Calculated properties

[SevenNet-0 (machine-learned potential)] MnZn₃ (No. 221) (remark: not the ground state): bulk modulus = 72 GPa
[GGA-PBEsol] SmRuSi (No. 129), under biaxial strain of +0.8% in the (001) plane: volume = 19.8 Å³ per atom [measured: unstrained SmRuSi (P4/nmm): volume 19.50 Å³/atom (diffraction)]
[GW (G0W0 from PBEsol)] WCrS₂Se₂ (No. 156): theoretical band gap = 0.78 eV
[GGA-PBEsol] ordered Sn₀.₇₅Si₀.₂₅O₂ (No. 148) (remark: without LO-TO splitting): highest zone-center phonon frequency = 691 cm⁻¹
[GGA-PBEsol] gadolinium scandium oxide (No. 156): hole mass (harmonic mean over directions) = 0.983 m_e, largest spin moment on one atom = 6.766 μB
[GGA-PBEsol] Ti₂AlGaO₆ (No. 146), under biaxial strain of +1.5% in the (0001) plane: lattice constant a = 5.099 Å, lattice constant c = 13.32 Å, density = 4.790 g/cm³, mean distance to the nearest neighbour = 1.929 Å, shortest distance from O to its first shell of neighbours = 1.886 Å, longest distance from O to its first shell of neighbours = 2.187 Å
[PET-MAD-S 1.6 (machine-learned potential)] GaAlBi2 (P-4m2): volume = 32.3 Å³ per atom
[RPBE] YReSi (No. 129) (remark: doubtful: it includes the strain energy of another functional's geometry): formation energy = -0.45 eV per atom